* VP4 (C2/c), -1.6% biaxial strain in the (100) plane: r2SCAN (remark: without LO-TO splitting) highest optical phonon frequency at Γ 508 cm⁻¹
* trigonal K₂SiH₆: r²SCAN+D3(BJ) (remark: without LO-TO splitting) highest optical phonon frequency at Γ 1843 cm⁻¹; vs measured: K2SiH6 (Fm-3m): highest zone-centre phonon 1739 cm⁻¹ (powder, Raman)
* omega-Nb: r2SCAN (remark: without LO-TO splitting) highest optical phonon frequency at Γ 198 cm⁻¹
* Mg₃HgTe₄ (P4̄3m): HSE06 (remark: without LO-TO splitting) highest optical phonon frequency at Γ 266 cm⁻¹
* SrCo2P2 (P3221): r2SCAN (remark: without LO-TO splitting) highest optical phonon frequency at Γ 440 cm⁻¹
* Mg₅S₃Se₂ (Cm), +1.2% biaxial strain in the (001) plane: r2SCAN (remark: without LO-TO splitting) highest optical phonon frequency at Γ 359 cm⁻¹
* Pb4SSe2Te (P4/mmm), +1% biaxial strain in the (001) plane, other dimensions held: LDA (remark: without LO-TO splitting) highest optical phonon frequency at Γ 187 cm⁻¹
* Ti2TaNbCu8 (C2/m), +2% biaxial strain in the (010) plane, other dimensions held: PBEsol (remark: without LO-TO splitting) highest optical phonon frequency at Γ 300 cm⁻¹
* CsSeO₄ (P1̄): PBEsol (remark: without LO-TO splitting) highest optical phonon frequency at Γ 927 cm⁻¹
* Fr₂NaBiH₂F₄ (I4/mmm): HSE06 (remark: without LO-TO splitting) highest optical phonon frequency at Γ 1174 cm⁻¹
* Sn₂Se₃ (R3̄m), on the lattice of Sn2Te3: r²SCAN+rVV10 (remark: without LO-TO splitting) highest optical phonon frequency at Γ 180 cm⁻¹
* LaPdMnGe₂ (I4̄m2), at 10 GPa: PBEsol (remark: without LO-TO splitting) highest optical phonon frequency at Γ 263 cm⁻¹
* TeAsBr (P3m1), on the lattice of TeAsCl: r²SCAN+D3(BJ) (remark: without LO-TO splitting) highest optical phonon frequency at Γ 243 cm⁻¹
* TiCu₃ (I4/mmm), on the lattice of TiAl3: MACE-MPA-0 (machine-learned potential) (remark: without LO-TO splitting) highest optical phonon frequency at Γ 173 cm⁻¹
* MgCN₂ (P6₃/mmc), +1.5% shear strain between [1-100] and [11-20]: r2SCAN (remark: without LO-TO splitting) highest optical phonon frequency at Γ 2317 cm⁻¹
* W₂P (I4/mcm): r2SCAN (remark: without LO-TO splitting) highest optical phonon frequency at Γ 395 cm⁻¹
* Y₂AlSi₂ (Immm): LDA (remark: without LO-TO splitting) highest optical phonon frequency at Γ 383 cm⁻¹
* Ga₄NP₂Sb (P3m1): PBEsol (remark: without LO-TO splitting) highest optical phonon frequency at Γ 588 cm⁻¹
* BeHg₂ZnTe₄ (R3m), -1.2% biaxial strain in the (10-10) plane: r2SCAN (remark: without LO-TO splitting) highest optical phonon frequency at Γ 466 cm⁻¹
* MgCd2Zn2Se5 (Imm2): MACE-MPA-0+D3(BJ) (machine-learned potential) (remark: without LO-TO splitting) highest optical phonon frequency at Γ 311 cm⁻¹
* TaVCu6Zn4 (I4/mmm): MACE-MPA-0 (machine-learned potential) (remark: without LO-TO splitting) highest optical phonon frequency at Γ 209 cm⁻¹
* HfCu3 (Pm-3m): r2SCAN (remark: without LO-TO splitting) highest optical phonon frequency at Γ 179 cm⁻¹
* ZnCd₄S₂Se₃ (R3m), -1% biaxial strain in the (0001) plane: HSE06 (remark: without LO-TO splitting) highest optical phonon frequency at Γ 299 cm⁻¹
* InGa₂AlAs₄ (Pmm2), +2.4% biaxial strain in the (100) plane, other dimensions held: r2SCAN (remark: without LO-TO splitting) highest optical phonon frequency at Γ 356 cm⁻¹